Calculated properties

When Pt3Cd4 (C2/m, no. 12) is calculated with PET-OMat-S (machine-learned potential), the volume per atom is 21.0 Å^3/atom.

We ran PET-OMAD-S (machine-learned potential) on Ge3Sn (P-4m2, no. 115) and found that its volume per atom is 25.6 Å^3/atom.

We ran rSCAN on rock-salt LiBr (Fm-3m) and found that its volume per atom is 20.7 Å^3/atom. Experimentally, LiBr (Fm-3m) has a volume of 20.81 Å³/atom (diffraction).

We ran PET-OMAD-S (machine-learned potential) on TaNbAsP (Imm2, no. 44) (+1.6% biaxial strain in the (001) plane) and found that its volume per atom is 16.6 Å^3/atom.

When D023 ZrAl3 (I4/mmm) (-1% biaxial strain in the (001) plane) is calculated with EAM (force field), the volume per atom is 18.4 Å^3/atom. When unstrained ZrAl3 (I4/mmm) is measured, the volume is 17.28 Å³/atom (diffraction).

We ran SCAN on Li2SrGa2 (I4/mmm, no. 139) (+1% biaxial strain in the (001) plane) and found that its volume per atom is 22.3 Å^3/atom.

We ran GGA-PBE on BaNb2Ta2O11 (R-3m, no. 166) and found that its volume per atom is 17.2 Å^3/atom.

When WMoS4 (Pmn21) is calculated with LDA, the volume per atom is 17.1 Å^3/atom.